Calculated properties

We ran EAM (force field) on Co3Ni in C2/m, no. 12 and found that its average volume per atom is 11.1 Å³ per atom. We ran PET-OMat-S (machine-learned potential) on MgCdS2 in I-42d and found that its average volume per atom is 24.6 Å³ per atom. When BaAg2As2 in I4/mmm, no. 139 is calculated with r²SCAN, the average volume per atom is 23.5 Å³ per atom. Experimentally, it has a volume of 23.02 Å³/atom (295 K, diffraction). When NbTaCo3Ag in R3m, no. 160 is calculated with GGA-PBEsol, the average volume per atom is 13.4 Å³ per atom.